DFT results

At the r2SCAN+rVV10 level, ScTiP (scandium titanium phosphide) (No. 62) shows a shear modulus of 89 GPa and a Young's modulus of 218 GPa. At the r²SCAN level, K2ThO3 (potassium thorium oxide) (No. 15) shows an energy of formation of -2.81 eV per atom. At the HSE level, Cu2GeSe3 (Cc) shows a theoretical least direct gap of 0.46 eV. Measurements on it find a band gap of 0.81 eV (300 K, optical absorption edge). At the r2SCAN+rVV10 level, a V_Te[0] center in Cs2TeSe2 (No. 36) (Te-rich conditions) shows a defect formation energy of 1.12 eV. At the r²SCAN level, interstitial B in Pd2Si (P-62m) shows a binding energy of one added B atom of -0.98 eV, a volume that one added B atom takes up of 6.8 Å³ and a change of the cell's net moment with one B atom added of 0.00 μB. According to r²SCAN, Zr4Ir2N (zirconium iridium nitride) (No. 227) has a volume of 17.1 Å³ per atom. At the r2SCAN+U level, Y7Cu16MnO32 (C2) (remark: the magnetic order is undecided) shows a net moment of 0.00 μB per atom. According to r²SCAN, the Sc-Rh compound Sc2Rh (No. 139) has a theoretical band gap of 0.00 eV. According to a fit to the RPA's screening (on r2SCAN's bands), alpha-Al2O3 has an inverse range of the screening of 1.52 Å⁻¹. According to r²SCAN, a V_Zr[0] center in Zr-Au-Cd compound ZrAu2Cd (No. 225) (Zr-rich conditions) has a defect formation energy of 2.56 eV. At the r²SCAN level, Ti3Ta2C4 (C2/m) shows a bulk modulus of 234 GPa. According to r²SCAN, the La-Pt-Ga compound La4Pt3Ga (No. 25) has a density of 9.67 g/cm³, an energy above competing phases of 27 meV/atom, a cohesive energy of 5.55 eV/atom and a states at Fermi level of 0.74 per eV per atom.